Calculated properties

Within LDA, UAuP₂ in I4/mmm (remark: doubtful) is found to have a net magnetization of 0.00 Bohr magnetons per atom.

CaBi₂ZrO₆ in R3 was studied in LDA (remark: doubtful), where its hole effective mass (harmonic mean over directions) equals 2.567 m0.

Within mBEEF, CdGa₂HfO₆ in P6̄m2 (remark: doubtful: the cell isn't fully relaxed) is found to have a heat of formation of -1.88 eV atom⁻¹.

Within r2SCAN+D3(BJ), CAl₄I₆O in R3m is found to have a heat of formation of -0.58 eV atom⁻¹.

Within PET-OMat-S (machine-learned potential), LuScSi in I4/mmm is found to have a V/N of 21.8 Å³ per atom.

Within HSE06, ordered Cu₂NiSi₀.₅Ge₀.₅O₅ in Cm is found to have a net magnetization of 0.44 Bohr magnetons per atom.

Within PET-OMat-S (machine-learned potential), Fe₅In in P3̄m1 is found to have a stiffness matrix element C44 of 51.14 GPa, a ν_VRH of 0.326, a polycrystalline longitudinal sound velocity of 4.789 km s⁻¹, a transverse sound velocity vt of the polycrystalline aggregate of 2.435 km s⁻¹ and a Debye characteristic temperature from elastic data of 344.8 K.

ordered GeS₀.₂₅Te₀.₇₅ in R3m was studied in r2SCAN50 (remark: doubtful), where its calculated energy band gap equals 1.83 eV.

TiRhPtCu in Pmmm was studied in HISS, where its calculated energy band gap equals 0.00 eV.

Within HSE06+D3(BJ), Si2C3 in Imma (remark: doubtful: the k-mesh, or the interpolation on it, may be too coarse) is found to have a DOS near EF (about ±0.2 eV) of 0.173 states/eV per atom.

Within optB86b-vdW, CeFeGa₂ in Cmcm (remark: doubtful: it includes the strain energy of another functional's geometry) is found to have a heat of formation of -0.38 eV atom⁻¹.

Within r2SCAN, ZrNi₂Ge in P6₃/mmc is found to have a unit-cell edge length a of 4.029 Å, a lattice parameter c of 8.104 Å, a density ρ of 8.198 g cm⁻³ and an average nearest-neighbor distance of 2.490 Å.

Within r2SCAN, ordered YP₀.₂As₀.₈ in Immm is found to have a heat of formation of -1.85 eV atom⁻¹.

IrMn in P4/mmm (ε_biax = +1% in the (001) plane) was studied in LDA, where its DOS near EF (about ±0.4 eV) equals 0.988 states/eV per atom, its maximum atom-resolved spin moment equals 1.658 μ_B, its MAE (positive for easy axis) equals 0.315 meV atom⁻¹, its magnetocrystalline anisotropy constant K (K > 0 for an easy axis) equals 4.068 MJ/m³, its M_orb for the most magnetic atomic species equals 0.043 μ_B and its strain energy equals 4.037 meV atom⁻¹.

Co₂NiO₃ in P3̄m1 was studied in PBEsol (remark: not the ground state; doubtful), where its heat of formation equals -0.56 eV atom⁻¹.

Within PBEsol, RuAl₅ in P4/mmm (remark: without LO-TO splitting) is found to have a maximum zone-center phonon frequency (no LO-TO splitting) of 384 1/cm.

LiO2I in Cmcm was studied in rev-vdW-DF2, where its calculated smallest valence-to-conduction band gap at the same k-point equals 1.768 eV.

Within r2SCAN, Ca₅B₃O₉F in Cm is found to have a unit-cell edge length a of 8.145 Å, a b lattice parameter of 16.08 Å, a lattice parameter c of 3.541 Å, a density ρ of 2.885 g cm⁻³, an average nearest-neighbor distance of 1.692 Å and a lattice angle β of the conventional cell of 100.7 deg. When Ca5B3O9F (Cm) is measured, a = 8.129, b = 16.051, c = 3.539 Å (diffraction structure determination, on the paper's own axes).

Within vdW-DF3-opt1, TaCu₂Al₅ in I4/mmm (at 6 GPa) is found to have a DOS near EF (about ±0.2 eV) of 0.367 states/eV per atom.

InGa4PSb4 in I-4 was studied in mBJ, where its calculated smallest valence-to-conduction band gap at the same k-point equals 0.910 eV.

Within PBEsol, Sc₄GeSe₃ in Cmmm (remark: without LO-TO splitting) is found to have a maximum zone-center phonon frequency (no LO-TO splitting) of 260 1/cm.

LaNiO3 in R-3c (+1.5% biaxial strain in the (0001) plane) was studied in r2SCAN, where its V/N equals 11.3 Å³ per atom. In experiments on unstrained LaNiO3 (R-3c), the volume is 11.25 Å³/atom (diffraction).

Ca₂Ag₈BiSb in P4̄m2 was studied in r2SCAN+SOC, where its DOS near EF (about ±0.4 eV) equals 0.331 states/eV per atom.

Within rev-vdW-DF2, Mo₂Co₅Ir in Amm2 (remark: doubtful: it includes the strain energy of another functional's geometry) is found to have a heat of formation of -0.13 eV atom⁻¹.